| Crystal | Space group | System | Theory | Remark | Result | lab value |
|---|---|---|---|---|---|---|
| Cs2ThI6 | Fm-3m | - | MACE-MPA-0 (machine-learned potential) | - | volume 51.5 Å³ per atom | - |
| SnSi6C7 | Imm2 | - | evGW0@r2SCAN | - | calculated smallest direct gap 1.691 eV | - |
| InK2 | P6/mmm | - | HSE06 | - | bulk modulus 8 GPa | - |
| Sn2Te3 | R-3m | +1.2% biaxial strain in the (0001) plane | LDA | doubtful | energy relative to the unstrained cell 1.131 meV/atom | - |
| In2Ba3Ge4 | C2/m | - | PET-OMAD-S (machine-learned potential) | - | bulk modulus 40 GPa | - |
| IrU | P2_1/c | ε_[010] = +3%, uniaxial | PBEsol+SOC | doubtful | density of states within about 0.4 eV of the Fermi level 2.400 states/eV per atom; largest spin moment on one atom 0.914 μB; largest orbital moment on one atom, in size 0.958 μB | unstrained IrU (P21/c): ordered moment = 0.6 μB (for U) |
| P2SSe2 | C2/m | at 0.5 GPa | r2SCAN+rVV10 | doubtful | electron effective mass 0.32 electron masses | - |
| GaIn2Zn2Ge | P1 | +1.6% biaxial (001) strain at constant perpendicular cell length | PET-MAD-S 1.6 (machine-learned potential) | doubtful | energy relative to the unstrained cell 3.615 meV/atom; mean in-plane stress, positive in tension 1.723 GPa | - |
| HfWS2Se2 | P-3m1 | - | r2SCAN+rVV10 | - | lowest optical phonon at the zone centre (negative if imaginary) 25.61 cm⁻¹ | - |
| ordered Bi2Se1.5Te1.5 | R3m | - | r2SCAN+D3(BJ) | - | calculated band gap 0.46 eV | - |
| CdCu4Ti | F-43m | cell parameters taken from ZrCu4Cd | r²SCAN | - | mean distance to the nearest neighbour 2.613 Å; mean distance from the Ti site to its 16 nearest neighbours 2.934 Å | - |
| W3ZrS7Te | P3m1 | - | GFN1-xTB (tight binding) | - | calculated band gap 0.16 eV | - |
| ordered SnS0.75Te0.25 | Amm2 | cell parameters taken from Pb4S3Te | HSE06 | - | calculated band gap 0.30 eV | - |
| PdNbSi | Pnma | - | PBEsol | - | density of states within about 0.4 eV of the Fermi level 0.569 states/eV per atom | - |
| In2Ni3 | P-3m1 | - | r²SCAN | - | bulk modulus 128 GPa | - |
| Sn3Au4Sb | I4/mmm | - | PET-OMat-S (machine-learned potential) | - | volume 24.0 Å³ per atom | - |